Computed values

Q: What does hybrid DFT (HSE06) give for Be3MgSeTe3 (R3m)?
A: The computed band gap is 2.22 eV.

Q: What does DFT (r2SCAN) give for the Pd-Au-Zn compound Pd2AuZn3 (P4/mmm) (+1.5% biaxial strain in the (001) plane)?
A: The computed band gap is 0.00 eV.

Task: estimate the r²SCAN0 result for Ba2ZrSnO6 (Fm-3m).
Answer: computed band gap 7.18 eV
In the lab, BaZr0.5Sn0.5O3 (alloy, Pm-3m) shows a band gap of 4.2 eV (UV-vis diffuse reflectance at room temperature).

Q: What does PBEsol+SOC give for HfNbC2 (hafnium niobium carbide) (R3m) (on the lattice of TiNbC2)?
A: The computed band gap is 0.00 eV.

Q: What does r²SCAN+rVV10 give for the Sc-Rh-Ni compound ScRh2Ni (P4/mmm)?
A: The computed band gap is 0.00 eV.

Task: estimate the DD-RSH-CAM result for CH5NO2 (Pc) (at 3 GPa).
Answer: computed band gap 9.22 eV

Task: estimate the SOGGA result for LiHfPdGa (F-43m).
Answer: computed band gap 0.90 eV

Q: What does OFR2 give for Ta4Pd (I4/mmm)?
A: The computed band gap is 0.00 eV.

Q: What does hybrid DFT (HSE06) give for Sc4S (scandium sulfide) (R-3m) (at 0.5 GPa)?
A: The computed band gap is 0.00 eV.

Task: estimate the DSH result for SrBiAsO6 (P312) (-1.2% biaxial strain in the (0001) plane).
Answer: computed band gap 5.20 eV

Q: What does HISS give for NbTiSi4 (niobium titanium silicide) (C2/m)?
A: The computed band gap is 0.00 eV.

Q: What does DFT-PBEsol give for BeZn3S2Se2 (Cmm2)?
A: The computed band gap is 2.11 eV.